First-principles data

* zircon-type LuPO₄ (I4₁/amd), neutral Lu vacancy (VLu), 36-atom cell: TPSS calculated maximum bandgap in the neighbourhood of the Fermi energy 5.947 eV, calculated occupied-unoccupied gap 0.000 eV [measured: undoped LuPO4 (I41/amd): optical gap = 8.6 eV (host exciton creation energy)]
* MgAg (R-3m), (11-20)-oriented surface, 7.5 Å film: DFT (LDA) electronic density of states near the Fermi level (within about 0.2 eV) 0.416 states/eV per atom
* Li₃NbTe₄ (P-43m): DFT-PBE V/N 36 Å^3/atom
* Cd₅S₃Se₂ (R3m): DFT-PBE enthalpy of formation -0.6 eV/atom
* Al2NP (R3m), (11-20) surface, 6.9 Å film: DFT-PBE electron affinity (EA) 3.9 eV
* GeSc₂SeTe₃ (Imm2), (010)-oriented surface, 5.8 Å film: DFT-HSE06 IP 5.0 eV
* RbLiCu₂Te₂ (P-3m1), neutral Cu vacancy (VCu), 24-atom cell: DFT-PBE mean outward NN displacement Δr around the defect -0.130 Å, maximum atomic displacement in the host lattice 0.315 Å
* InGaO₃ (R3c): DFT-PBE (remark: doubtful: it includes the strain energy of another functional's geometry) enthalpy of formation -1.6 eV/atom
* TiCrC2 (R-3m), (11-20) surface, 5.9 Å film: DFT-PBE (remark: doubtful) electronic density of states near the Fermi level (within about 0.2 eV) 0.582 states/eV per atom
* LaB₄C₂ (Amm2), neutral B vacancy (VB) (8-fold site), 28-atom cell, from the pure elements: DFT-PBE energy of formation 0.4 eV
* NbSi₂ (P3₂12), neutral antisite Nb on the Si sublattice (NbSi), 27-atom cell, Nb-rich: MACE-MPA-0 (machine-learned potential) energy of formation 0.8 eV
* VCoNiSi₃ (R3m): DFT-HSE06 calculated maximum bandgap in the neighbourhood of the Fermi energy 0.736 eV, calculated occupied-unoccupied gap 0.736 eV
* CoPtGeSi (Pm), Ga substituting for Si (site 1 of 2), 25% Ga: DFT-r2SCAN electronic density of states near the Fermi level (within about 0.4 eV) 0.283 states/eV per atom
* Al₄PAs₃ (Pmm2), Al-site Pb (PbAl) (next to 4 As), 6.25% Pb: DFT-PBEsol (remark: doubtful: the moment doesn't fit the electron count, so bands are partly filled on this k-mesh) total magnetization of the cell 0.824 μ_B, max. atomic spin moment ms 0.088 μ_B
* PtNiSi₂ (Pmn2₁): DFT-PBEsol electronic density of states near the Fermi level (within about 0.2 eV) 0.253 states/eV per atom
* GaBP₂ (P3m1), (11-20)-oriented surface, 5.2 Å film: PBE+D4 (remark: doubtful: the gap is so narrow that the bands may be crossed or inverted) calculated bandgap energy 0.1 eV
* MnBi2Se2Te2 (P1), neutral Se vacancy (next to 3 Bi), 28-atom cell, from the pure elements: PET-OMat-S (machine-learned potential) (remark: doubtful: it includes the strain energy of another functional's geometry) energy of formation 1.5 eV
* hexagonal Gd₂O₃ (P-3m1), (0001)-oriented surface, 17.5 Å film: DFT-PBE net magnetization 2.8 μB/atom
* wurtzite SiC, neutral antisite Si on the C sublattice (SiC), 36-atom cell, C-rich: PET-MAD-S 1.6 (machine-learned potential) energy of formation 5.4 eV
* CoAl3 (P4/mmm), Mn substituting for Co, 1 in 8: r2SCAN+rVV10 electronic density of states near the Fermi level (within about 0.4 eV) 0.431 states/eV per atom, near-EF spin polarization -4.64 %, total magnetization of the cell 2.219 μ_B, max. atomic spin moment ms 2.826 μ_B
* Li₃LaCSe (P3m1): DFT-PBE enthalpy of formation -0.6 eV/atom
* AlInGaAs₃ (P1): HSE06+D3(BJ) (remark: doubtful: it includes the strain energy of another functional's geometry) excess enthalpy over a mechanical mixture of Cc In₂GaAs₃ and Cc Al₂GaAs₃ 1.126 meV atom⁻¹
* Bi₂PCl₂I (Pmn2₁), atomically thin sheet, 2 layers: PBE+D3(BJ) electron affinity (EA) 4.0 eV
* PtAl, (001) film, about 10 Å thick: DFT-r2SCAN vacuum work function 4.5 eV
* GaSb, Ga-site Cd (CdGa), 1 in 16: DFT-PBE (remark: doubtful) substitution energy E_sub 0.5 eV
* ScZnSi (P-6m2), neutral H in an interstitial position (Hᵢ), 36-atom cell: DFT-PBE electronic density of states near the Fermi level (within about 0.4 eV) 0.419 states/eV per atom
* W₂TeCrO₁₂ (Pm): DFT-PBE electronic density of states near the Fermi level (within about 0.4 eV) 0.287 states/eV per atom
* Co₂NiSi₆ (P-3m1), Si-site As (AsSi) (next to 4 Co), 1 in 24: r2SCAN+SOC electronic density of states near the Fermi level (within about 0.4 eV) 0.213 states/eV per atom
* Hf₃ZrS₃Se₅ (P3m1), Hf-site Bi (BiHf) (site 3 of 3), 1 in 9: DFT (LDA) (remark: doubtful) total magnetization of the cell 0.000 μ_B, max. atomic spin moment ms 0.000 μ_B
* W3S4Se2 (Cm): HSE06@PBE calculated bandgap energy 1.3 eV
* NbRuO₄ (P2₁/c): DFT-PBE enthalpy of formation -1.7 eV/atom
* MnCoB₄ (Pmm2), (110)-oriented surface, 9.4 Å film: DFT (LDA) (remark: doubtful) electronic density of states near the Fermi level (within about 0.2 eV) 0.403 states/eV per atom